Calculated properties

crystal	space group	case	method	result	measured
LuTaS4	P-4m2	-	SevenNet-0 (machine-learned potential)	V/N 20.0 Å^3/atom	-
HfNb3S8	P4/mmm	at 5 GPa	PBEsol	V/N 17.5 Å^3/atom	-
NbMoTiVSi4	Pmm2	-	LDA	V/N 14.2 Å^3/atom	-
TbAg2Ga	Fm-3m	-	PET-OMat-S (machine-learned potential)	V/N 20.0 Å^3/atom	-
Ag6InSi	P4/mmm	+1% biaxial strain in the (001) plane	PET-OMat-S (machine-learned potential)	V/N 18.1 Å^3/atom	-
rock-salt InN	Fm-3m	at 3 GPa	SevenNet-0 (machine-learned potential)	V/N 12.8 Å^3/atom	InN (P63mc) at ambient pressure: volume 15.39 Å³/atom (diffraction)
PbIn2S2Te2	R3m	-	rev-vdW-DF2	V/N 27.9 Å^3/atom	-
V4HfCN4	R3m	-	PBEsol	volumetric mass density 8.197 g/cm³; avg. NN distance rNN 2.069 Å; unit cell dimension a 2.965 Å; unit-cell parameter c 35.94 Å; ⟨d⟩ from the V site to its 6 NNs 2.069 Å	-